According to r2SCAN, NiPd2Cu (I4/mmm) has an E_f of -0.04 eV atom⁻¹.
Experiment gives LiMnO2 (Pmmn) a formation enthalpy of -839.4 kJ/mol (powder, 300 K). According to HSE06, LiMnO₂ (I-42d, no. 122) has an E_f of -1.84 eV atom⁻¹.
At the r2SCAN+rVV10 level, ScIrS₃ (R-3, no. 148) shows an E_f of -1.25 eV atom⁻¹.
According to r2SCAN+rVV10, RhVS₃ (P2₁/m, no. 11) has an E_f of -0.93 eV atom⁻¹.
At the r2SCAN level, MgHfZn₂ (P3, no. 143) shows an E_f of -0.14 eV atom⁻¹.
According to r2SCAN, Sr₂Lu₂O₅ (Pnma, no. 62) has an E_f of -3.40 eV atom⁻¹.
According to r2SCAN+rVV10, BaC₂O₄·H₂O (C2/m, no. 12) has an E_f of -1.74 eV atom⁻¹.
According to r2SCAN+rVV10, InAlSe₃ (Cmc2₁, no. 36) has an E_f of -0.84 eV atom⁻¹.
Experiment gives FeSe (P4/nmm) a formation enthalpy of -75.3 kJ/mol (298 K). According to r2SCAN, FeSe (I-4m2, no. 119) has an E_f of -0.29 eV atom⁻¹.
At the r2SCAN+U level, TiV₂O₆ (P4₂/m, no. 84) shows an E_f of -2.73 eV atom⁻¹.
According to r2SCAN+rVV10, CuCdSi₃As₅ (Pna2₁, no. 33) has an E_f of -0.12 eV atom⁻¹.
According to r2SCAN, TiGa₃Si₂ (Imm2, no. 44) has an E_f of -0.24 eV atom⁻¹.
At the r2SCAN+rVV10 level, Ca3AlSb3 (Pnma) shows an E_f of -1.02 eV atom⁻¹.
According to r2SCAN, LuNi₇O₁₂ (Im-3, no. 204) has an E_f of -1.37 eV atom⁻¹.
According to r2SCAN, V₃Ni₂₀B₆ (Fm-3m, no. 225) has an E_f of -0.31 eV atom⁻¹.
According to r2SCAN+rVV10, CuAl₂SbO₆ (P-1, no. 2) has an E_f of -2.30 eV atom⁻¹.